{"formula": "rhombohedral Sc₃LaO₆", "sg": "R3", "case": "neutral lanthanum monovacancy, simulation box of 40 atoms", "xc": "HISS", "theoretical largest Eg near the Fermi energy [eV]": 3.756, "theoretical energy separation between the highest filled and lowest empty states [eV]": 2.829, "cell spin magnetic moment [Bohr magnetons]": 3, "highest spin magnetic moment among all atomic sites [Bohr magnetons]": 0.812}
{"formula": "monoclinic ordered ZnS₀.₃₇₅Se₀.₂₅Te₀.₃₇₅", "sg": "Pm", "xc": "r2SCAN", "theoretical largest Eg near the Fermi energy [eV]": 1.414, "theoretical energy separation between the highest filled and lowest empty states [eV]": 1.414}
{"formula": "cubic Cd₃BeTe₄", "sg": "P4̄3m", "xc": "revM06", "theoretical largest Eg near the Fermi energy [eV]": 3.501, "theoretical energy separation between the highest filled and lowest empty states [eV]": 3.501}
{"formula": "SrUSe2O8", "sg": "P-1", "xc": "PBEsol", "theoretical largest Eg near the Fermi energy [eV]": 2.086, "theoretical energy separation between the highest filled and lowest empty states [eV]": 2.086}
{"formula": "WO3", "sg": "P4/nmm", "xc": "HSE06", "theoretical largest Eg near the Fermi energy [eV]": 1.759, "theoretical energy separation between the highest filled and lowest empty states [eV]": 1.759, "measured": "WO3 (monoclinic, P21/c): band gap = 2.79 eV (powder, sheet-like crystals with predominant {002} facets)"}
{"formula": "Rb2Na3Br5", "sg": "C2/m", "case": "neutral Rb vacancy, 30-atom cell", "xc": "HSE06", "theoretical largest Eg near the Fermi energy [eV]": 5.038, "theoretical energy separation between the highest filled and lowest empty states [eV]": 0.000, "cell spin magnetic moment [Bohr magnetons]": 1, "highest spin magnetic moment among all atomic sites [Bohr magnetons]": 0.137}
{"formula": "Fr2LiAlF6", "sg": "P-3m1", "xc": "HSE06", "theoretical largest Eg near the Fermi energy [eV]": 8.425, "theoretical energy separation between the highest filled and lowest empty states [eV]": 8.425}
{"formula": "orthorhombic HfO₂", "sg": "Pca2₁", "case": "lead substituting for hafnium, doped with 6.25% lead", "xc": "DD-r²SCANH", "theoretical largest Eg near the Fermi energy [eV]": 4.655, "theoretical energy separation between the highest filled and lowest empty states [eV]": 4.655, "measured": "HfO2 (phase not stated): band gap = 5.6 eV (approximate, gate dielectric)"}
{"formula": "trigonal CeLi₂N₂", "sg": "P3̄m1", "case": "oxygen substituting for nitrogen, sublattice concentration 1/12", "xc": "DD-r²SCANH", "theoretical largest Eg near the Fermi energy [eV]": 1.607, "cell spin magnetic moment [Bohr magnetons]": 1, "highest spin magnetic moment among all atomic sites [Bohr magnetons]": 0.335}
{"formula": "ordered inverse spinel TiMg₂O₄", "case": "bismuth substituting for magnesium (6-fold site), sublattice concentration 1/8", "xc": "RS-DDH", "remark": "doubtful", "theoretical largest Eg near the Fermi energy [eV]": 2.401}
{"formula": "scheelite-type BaWO4", "sg": "I41/a", "xc": "r²SCAN+rVV10", "theoretical largest Eg near the Fermi energy [eV]": 5.224, "theoretical energy separation between the highest filled and lowest empty states [eV]": 5.224}
{"formula": "monoclinic TiS₃", "sg": "P2₁/m", "case": "tungsten substituting for titanium, sublattice concentration 1/8", "xc": "HSE06+D3(BJ)", "remark": "doubtful", "theoretical largest Eg near the Fermi energy [eV]": 0.646, "measured": "TiS3 (P21/m): optical gap = 1.07 eV (at an unstated temperature, from the photocurrent's spectrum, on interconnected ribbons)"}
{"formula": "CaH₂O₂-II", "case": "neutral oxygen monovacancy (4-fold site), simulation box of 40 atoms", "xc": "HSE06", "theoretical largest Eg near the Fermi energy [eV]": 5.745, "theoretical energy separation between the highest filled and lowest empty states [eV]": 5.745}
{"formula": "rhombohedral MnPbAg₂Cl₆", "sg": "R3̄", "case": "neutral chlorine interstitial, simulation box of 30 atoms", "xc": "PBE0", "theoretical largest Eg near the Fermi energy [eV]": 2.049, "theoretical energy separation between the highest filled and lowest empty states [eV]": 1.947, "cell spin magnetic moment [Bohr magnetons]": 14, "highest spin magnetic moment among all atomic sites [Bohr magnetons]": 4.573}
{"formula": "orthorhombic Hg₅O₄Br₂", "sg": "Ibam", "xc": "HSE06", "theoretical largest Eg near the Fermi energy [eV]": 1.235, "theoretical energy separation between the highest filled and lowest empty states [eV]": 1.235}
{"formula": "triclinic VAg₂AsO₆", "sg": "P1̄", "xc": "DD-RSH-CAM", "theoretical largest Eg near the Fermi energy [eV]": 3.801, "theoretical energy separation between the highest filled and lowest empty states [eV]": 3.801}
{"formula": "monoclinic Al₂Sr₃P₄", "sg": "C2/c", "case": "arsenic substituting for phosphorus (site 1 of 2), sublattice concentration 1/16", "xc": "DD-r²SCANH", "theoretical largest Eg near the Fermi energy [eV]": 2.269, "theoretical energy separation between the highest filled and lowest empty states [eV]": 2.269}
{"formula": "monoclinic ordered Ga₀.₅Al₁.₅BP₃", "sg": "C2", "case": "neutral copper interstitial, simulation box of 36 atoms", "xc": "HSE06", "theoretical largest Eg near the Fermi energy [eV]": 1.220, "theoretical energy separation between the highest filled and lowest empty states [eV]": 0.000}
{"formula": "monoclinic HgCdBeTe₃", "sg": "Cm", "xc": "r2SCAN", "theoretical largest Eg near the Fermi energy [eV]": 1.097, "theoretical energy separation between the highest filled and lowest empty states [eV]": 1.097}
{"formula": "trigonal Bi₂Ca₂Se₅", "sg": "P3̄m1", "case": "cadmium substituting for bismuth, sublattice concentration 1/8", "xc": "r²SCAN+D3(BJ)", "theoretical largest Eg near the Fermi energy [eV]": 1.308, "theoretical energy separation between the highest filled and lowest empty states [eV]": 0.000}
{"formula": "rhombohedral Zn₅Cd₂S₆Se", "sg": "R3m", "xc": "TM", "theoretical largest Eg near the Fermi energy [eV]": 0.910, "theoretical energy separation between the highest filled and lowest empty states [eV]": 0.910}
{"formula": "tetragonal ordered RbSr₀.₅Ca₀.₅As", "sg": "P4̄m2", "case": "neutral rubidium-on-strontium antisite, simulation box of 24 atoms", "xc": "HSE06", "theoretical largest Eg near the Fermi energy [eV]": 1.221, "theoretical energy separation between the highest filled and lowest empty states [eV]": 0.000, "cell spin magnetic moment [Bohr magnetons]": 1, "highest spin magnetic moment among all atomic sites [Bohr magnetons]": 0.106}
{"formula": "orthorhombic ordered In₀.₂₅Al₀.₇₅P₀.₂₅Sb₀.₇₅", "sg": "Pmm2", "xc": "HSE06", "theoretical largest Eg near the Fermi energy [eV]": 1.117, "theoretical energy separation between the highest filled and lowest empty states [eV]": 1.117}
{"formula": "triclinic TiLi₂Cs₂O₄", "sg": "P1̄", "case": "neutral lithium monovacancy (4-fold site), simulation box of 36 atoms", "xc": "DD-r²SCANH", "theoretical largest Eg near the Fermi energy [eV]": 4.779, "theoretical energy separation between the highest filled and lowest empty states [eV]": 2.050, "cell spin magnetic moment [Bohr magnetons]": 1, "highest spin magnetic moment among all atomic sites [Bohr magnetons]": 0.678}
{"formula": "ZnGeO3", "sg": "Pnma", "case": "Pt substituting for Ge, 1 in 8", "xc": "HSE06", "theoretical largest Eg near the Fermi energy [eV]": 3.467, "theoretical energy separation between the highest filled and lowest empty states [eV]": 3.467}
{"formula": "rhombohedral Sc₂Se₃", "sg": "R3̄", "case": "hafnium substituting for scandium (site 3 of 3), sublattice concentration 1/16", "xc": "HISS", "theoretical largest Eg near the Fermi energy [eV]": 1.306, "theoretical energy separation between the highest filled and lowest empty states [eV]": 0.834, "highest spin magnetic moment among all atomic sites [Bohr magnetons]": 0.326, "measured": "undoped Sc2Se3 (Fddd): band gap = 2.13 eV"}
{"formula": "triclinic ordered W₀.₂₅Mo₀.₇₅Se₀.₇₅Te₁.₂₅", "sg": "P1", "xc": "N12-SX", "theoretical largest Eg near the Fermi energy [eV]": 1.159, "theoretical energy separation between the highest filled and lowest empty states [eV]": 1.159}
{"formula": "orthorhombic Al₄GaIn₂P₇", "sg": "Imm2", "xc": "TM", "theoretical largest Eg near the Fermi energy [eV]": 1.328, "theoretical energy separation between the highest filled and lowest empty states [eV]": 1.328}
{"formula": "triclinic Al₂CdS₃Se", "sg": "P1", "case": "neutral aluminum interstitial, simulation box of 35 atoms", "xc": "HSE06", "theoretical largest Eg near the Fermi energy [eV]": 1.203, "theoretical energy separation between the highest filled and lowest empty states [eV]": 0.701, "cell spin magnetic moment [Bohr magnetons]": 1, "highest spin magnetic moment among all atomic sites [Bohr magnetons]": 0.232}
{"formula": "Nowotny–Juza ZnLiAs", "xc": "PBEsol", "theoretical largest Eg near the Fermi energy [eV]": 0.683, "theoretical energy separation between the highest filled and lowest empty states [eV]": 0.683, "measured": "band gap = 1.51 eV (300 K, optical absorption edge)"}
{"formula": "trigonal Al₅GaP₄As₂", "sg": "P3m1", "case": "neutral aluminum-on-arsenic antisite (next to 4 Al), simulation box of 36 atoms", "xc": "BEEF-vdW", "theoretical largest Eg near the Fermi energy [eV]": 0.409, "theoretical energy separation between the highest filled and lowest empty states [eV]": 0.000}
{"formula": "thortveitite-type Sc₂Ge₂O₇", "case": "vanadium substituting for germanium, doped with 25% vanadium", "xc": "HSE06", "theoretical largest Eg near the Fermi energy [eV]": 2.889, "theoretical energy separation between the highest filled and lowest empty states [eV]": 2.889, "cell spin magnetic moment [Bohr magnetons]": 1, "highest spin magnetic moment among all atomic sites [Bohr magnetons]": 0.798}